DFT results

According to r2SCAN+D4, demicheleite-(I) (BiSI) has a lattice parameter a of 8.653 Å, a unit-cell parameter b of 4.181 Å and a cell parameter along the c axis of 10.430 Å. Measurements on BiSI (Pnma) find a = 8.513, b = 4.176, c = 10.262 Å (powder X-ray diffraction, on the paper's own axes).

According to DFT (PBEsol), corundum-type Ti2O3 (R-3c) has a volume per atom of 10.2 Å³/atom. As measured, it has a volume of 10.53 Å³/atom (diffraction).

At the r2SCAN+D4 level, spinel ZnCr2S4 (Fd-3m) shows a K_0 of 99 GPa. Measurements on it find a bulk modulus of 96 GPa (300 K, synchrotron powder XRD in a diamond anvil cell with helium).

According to CAM-B3LYP, 1T-ZrS2 (P-3m1) (on the r2SCAN+rVV10 structure) has a calculated E_g^dir of 5.07 eV.

According to r2SCAN+D3, ScAu2 (I4/mmm, No. 139) has a formation energy from the elements of -0.89 eV/atom. Experiment gives ScAu2 (I4/mmm) a formation enthalpy of -250.2 kJ/mol (high-temperature direct synthesis calorimetry).

At the r2SCAN+D4 level, CaC2-type CeC2 shows a volume per atom of 15.3 Å³/atom. As measured, it has a volume of 16.21 Å³/atom (diffraction).

At the HSE06+D3 level, rock-salt LaP (Fm-3m) shows a calculated energy gap of 0.00 eV.

According to DD-RSH-CAM with spin-orbit coupling, Li2ZnGe (F-43m, No. 216) (r²SCAN-relaxed geometry) has a calculated E_g^dir of 1.28 eV.